Crystal	Symmetry	measured	Method	Calculated minimum vertical band gap [eV]
KLiSe$_2$	P6$_3$/mmc	-	GW (G0W0 from PBE)	1.466
SrTiO$_3$	R3m	SrTiO3 (Pm-3m): smallest direct gap = 3.85 eV (spectroscopic ellipsometry at room temperature)	TPSS	2.536